DFT-LDA predicts that tetragonal yttrium oxyfluoride (under +4.5% shear between [110] and [001]) has a calculated electronic band gap of 4.80 eV. Measurements on unstrained YOF (R-3m) find a band gap of 7.2 eV (powder).

HSE06+D3(BJ) predicts that WSSe in R3m, no. 160 (ε_biax = +1% in the (0001) plane) has a calculated electronic band gap of 1.23 eV. As measured, WSSe (R3m) has an optical gap of 1.77 eV (film, 1 layer, 295 K, micro-photoluminescence peak).

HSE06 hybrid DFT predicts that Sc₂InAlN₄ in R-3m, no. 166 (+1% strain applied along the [0001] axis) has a calculated electronic band gap of 2.61 eV.

DFT (PBEsol) predicts that CsKP₂O₄ in C2, no. 5 has a calculated electronic band gap of 2.77 eV.

BEEF-vdW gives Pb3Se2Te in P21/m a calculated electronic band gap of 0.63 eV.

LC-ωPBE gives RbK2ReO4 in I-4 (+1.6% biaxial strain in the (001) plane, other dimensions held) a calculated electronic band gap of 9.15 eV.

HSE06 hybrid DFT gives FrPtF₆ in R-3m, no. 166 (ε_biax = +1% in the (0001) plane) (remark: doubtful: the cell isn't fully relaxed) a calculated electronic band gap of 0.00 eV.

HISS+SOC predicts that L12 zirconium trialuminide has a calculated electronic band gap of 0.00 eV. Experiment gives ZrAl3 (tetragonal, I4/mmm) a band gap of 0 eV (a metal, no gap).

r2SCAN+D3(BJ) gives Sr2H4SeS3 in Cm (-2% uniaxial strain along [001]) a calculated electronic band gap of 3.61 eV.

HSE06 hybrid DFT gives CaInAlCl5F in P1 a calculated electronic band gap of 4.95 eV.

DFT (PBEsol) gives FeSi-type ruthenium monosilicide (-1% strain applied along the [110] axis) a calculated electronic band gap of 0.18 eV. As measured, unstrained RuSi (P213) has a band gap of 0.26 eV (electrical transport).

EV93 gives Ag₂SiSe₃ in P2₁/c, no. 14 (-1.2% strain applied along the [010] axis) a calculated electronic band gap of 1.24 eV.

SCAN gives TiIrRhPt in Pmmm (+1.5% uniaxial strain along [100]) a calculated electronic band gap of 0.00 eV.

HSE06 hybrid DFT gives Cu₃Al in P6₃/mmc, no. 194 a calculated electronic band gap of 0.00 eV.

HSE06 hybrid DFT gives Ag₂Sn in C2/c, no. 15 a calculated electronic band gap of 0.00 eV.

MN12-L gives Cd₂Hg₂ZnS₅ in R3m, no. 160 a calculated electronic band gap of 0.38 eV.

AM05 gives pyrite-type lead dioxide (under +1.5% shear between [110] and [001]) a calculated electronic band gap of 0.00 eV. As measured, unstrained PbO2 (β, P42/mnm) has an optical gap of 1.7 eV.

rVV10 gives GeTiO₃ in P2₁/m, no. 11 a calculated electronic band gap of 2.28 eV.

r2SCAN meta-GGA predicts that BaSr2CaSe4 in Cmmm (-1.5% biaxial strain in the (010) plane) has a calculated electronic band gap of 2.37 eV.

r2SCAN meta-GGA gives BaAs in P-62m, no. 189 a calculated electronic band gap of 0.61 eV.

AM05 predicts that CaSiO2S in P4mm has a calculated electronic band gap of 1.09 eV.

HSE06 hybrid DFT gives MgMoRu₂ in P4/mmm, no. 123 a calculated electronic band gap of 0.00 eV.

SOGGA gives FeSi-type RuGe (-1% strain applied along the [001] axis) (remark: doubtful: the gap is so narrow that the bands may be crossed or inverted) a calculated electronic band gap of 0.12 eV. Experimentally, unstrained RuGe (B20 cubic, P213) has a band gap of 0.15 eV (ceramic, electrical resistivity).

r2SCAN meta-GGA predicts that Ti₄Fe in I4/m, no. 87 (+1.6% (001) biaxial strain, out-of-plane dimension fixed) has a calculated electronic band gap of 0.00 eV.

HSE06 hybrid DFT predicts that Y₂RuCo₃ in R-3m, no. 166 has a calculated electronic band gap of 0.00 eV.

r2SCAN0 predicts that NaPt₂Se₃ in R-3m, no. 166 has a calculated electronic band gap of 2.22 eV.

GW (G₀W₀@HSE06) predicts that Li₄TeS₃ in P1, no. 1 has a calculated electronic band gap of 3.19 eV.

HSE03 predicts that Cu₅AuGa₂ in I4/mmm, no. 139 has a calculated electronic band gap of 0.00 eV.

r2SCAN meta-GGA predicts that CsRbLi₄AsP in Pmm2, no. 25 has a calculated electronic band gap of 1.11 eV.

r2SCAN0+SOC gives Sr₄BaO₅ in I4/mmm, no. 139 a calculated electronic band gap of 4.52 eV.

HSE06 hybrid DFT gives HfTi₂C₃ in P-3m1, no. 164 (under an applied pressure of 15 GPa) a calculated electronic band gap of 0.00 eV.

DFT-LDA predicts that RuPdNi2Ge2 in P4mm has a calculated electronic band gap of 0.00 eV.